DFT-LDA gives trigonal Sn₂S₂SeTe in P3m1 a D(E) averaged from about 0.2 eV below to about 0.2 eV above EF of 0.228 states/eV per atom, a shear modulus (VRH average) of 15.87 GPa, a modulus of elasticity (Hill average) of 41.86 GPa, an elastic stiffness coefficient c11 of 94.35 GPa, an elastic stiffness coefficient c12 of 44.76 GPa and an elastic stiffness coefficient c13 of 19.48 GPa.
SevenNet-0 (machine-learned potential) predicts that Zn4Se3Te in P3m1 has a bulk modulus of 52 GPa.
GGA-PBEsol gives CsCl-type thorium monophosphide an E_form of -1.26 eV/atom. Experiment gives ThP (Fm-3m) a formation enthalpy of -83.2 kcal/mol, or -1.8 eV/atom (single crystal, 298 K).
GGA-PBE predicts that MnP-type nickel germanide (+0.75% biaxial strain in the (001) plane) has a longest center-to-vertex distance in the Ni coordination polyhedron of 2.817 Å and a (001) out-of-plane strain of -0.832 %.
MACE-MPA-0 (machine-learned potential) predicts that cubic potassium hexabromoselenate in Fm3̄m (at 2 GPa) has an average volume per atom of 31.1 Å³/atom. As measured, K2SeBr6 (Fm-3m) at ambient pressure has a volume of 30.91 Å³/atom (diffraction).
PET-MAD-S 1.6 (machine-learned potential) predicts that WC-type niobium nitride in P6̄m2 (+1% biaxial strain in the (0001) plane, other dimensions held) has a strain energy of 4.233 meV atom⁻¹ and an average in-plane stress (tensile positive) of 6.172 GPa.
MS2 gives monoclinic TaNb₂PO₁₀ in Pm (remark: doubtful) a directional harmonic mean hole mass ⟨1/mh*⟩⁻¹ of 6.878 mₑ.
GGA-PBEsol predicts that B1 lithium chloride (+2% biaxial strain in the (110) plane) has a total (electronic + ionic) dielectric constant of 13.2. Measurements on unstrained LiCl (Fm-3m) find a static permittivity of 11.9.
PW91 predicts that tetragonal lead strontium hafnium oxide PbSrHf₂O₆ in P4/mmm (at 12 GPa) has a calculated smallest direct gap of 3.572 eV.
GGA-PBE predicts that trigonal barium strontium titanium oxide Ba₂SrTi₃O₉ in P3m1 has an average volume per atom of 13.1 Å³/atom.
r²SCAN gives cristobalite-type BPO4 in I-4 (-0.5% uniaxial strain along [110]) (remark: doubtful) a directional harmonic mean hole mass ⟨1/mh*⟩⁻¹ of 3.644 mₑ.
GGA-PBEsol gives tetragonal Ga₂S₂Te in I4₁md (+2.4% biaxial strain in the (001) plane) a strain energy of 5.086 meV atom⁻¹ and an average in-plane stress (tensile positive) of 1.425 GPa.
r²SCAN predicts that rock salt gallium nitride in Fm3̄m has a bulk modulus of 246 GPa. Measurements on it find a bulk modulus of 208 GPa (NaCl type, bulk material, high-pressure phase, high-pressure X-ray diffraction).
DFT-LDA gives Zr3V2CN4 in R-3m an average volume per atom of 10.4 Å³/atom.
r²SCAN predicts that GdPd3 in Pm-3m (+1.6% biaxial strain in the (110) plane) has a mean magnitude of the group velocity on the Fermi surface of 5.830 10⁵ m/s and a maximum spin magnetic moment on a single atom of 6.820 μ_B.
rev-vdW-DF2 gives TiTaWN3 in Pm a D(E) averaged from about 0.4 eV below to about 0.4 eV above EF of 0.202 states/eV per atom.
revPBE gives tetragonal TaO₂H in P4/mmm (remark: doubtful) a directional harmonic mean hole mass ⟨1/mh*⟩⁻¹ of 1.866 mₑ.
rev-vdW-DF2 gives orthorhombic SnSiC₂ in Pmm2 a D(E) averaged from about 0.2 eV below to about 0.2 eV above EF of 0.341 states/eV per atom.
HSE gives cubic potassium rubidium bismuth chloride K₂RbBiCl₆ in Fm3̄m (at 3 GPa) a calculated bandgap of 4.56 eV.
HSE06@PBE gives LiGaGe-type lithium zinc antimonide (at 6 GPa) a calculated bandgap of 0.90 eV.
r²SCAN predicts that orthorhombic calcium magnesium vanadium oxide Ca₂MgV₂O₇ in Cmc2₁ has a magnetic moment of 0.00 μB per atom.
GGA-PBEsol gives orthorhombic CsHClF in Ima2 (-0.5% biaxial strain in the (010) plane) a lattice constant a of 8.284 Å, a lattice parameter b of 6.934 Å, a unit-cell parameter c of 6.656 Å, a density ρ of 3.273 g/cm3, a ⟨dNN⟩ of 1.749 Å and a d_min(F–first shell) of 1.030 Å.
GGA-PBE predicts that TiAl3-type VPd₃ (+2.4% biaxial strain in the (001) plane, other dimensions held) has a D(E) averaged from about 0.2 eV below to about 0.2 eV above EF of 0.852 states/eV per atom, a mean magnitude of the group velocity on the Fermi surface of 2.840 10⁵ m/s, a spin polarization near the Fermi level of 39.31 % and a maximum spin magnetic moment on a single atom of 0.671 μ_B.
optB88-vdW predicts that TaWSSe3 in P3m1 (+1.5% biaxial strain in the (0001) plane, other dimensions held) has a calculated bandgap of 0.00 eV.
PET-OMAD-S (machine-learned potential) predicts that monoclinic yttrium scandium aluminum nitride Y₂Sc₂AlN₅ in C2/m has an average volume per atom of 12.0 Å³/atom.
SevenNet-l3i5 (machine-learned potential) gives monoclinic ruthenium cobalt nickel silicide RuCo₂NiSi₈ in P2/m (-2.4% biaxial strain in the (100) plane) a strain energy of 6.878 meV atom⁻¹ and an average in-plane stress (tensile positive) of -3.073 GPa.
GGA-PBE predicts that rhombohedral Zn₂SnGeO₆ in R3 has a directional harmonic mean hole mass ⟨1/mh*⟩⁻¹ of 2.207 mₑ.
GGA-PBE gives rhombohedral InAlPAs in R3m an E_form of -0.36 eV/atom.
GGA-PBE gives monoclinic lithium scandium bismuth oxide LiScBi₂O₇ in C2 (remark: doubtful) a directional harmonic mean hole mass ⟨1/mh*⟩⁻¹ of 2.368 mₑ.
MACE-MPA-0 (machine-learned potential) predicts that Sn3GeO8 in C2/m (-1.5% uniaxial strain along [100]) has a strain energy of 1.139 meV atom⁻¹ and a uniaxial stress (tension positive) of -2.018 GPa.
MACE-MPA-0 (machine-learned potential) gives L21 TiNi₂In (+0.75% biaxial strain in the (001) plane) an average volume per atom of 14.4 Å³/atom.
GGA-PBE gives YNbPtZn in Pm (-1% biaxial strain in the (001) plane) an average volume per atom of 19.4 Å³/atom.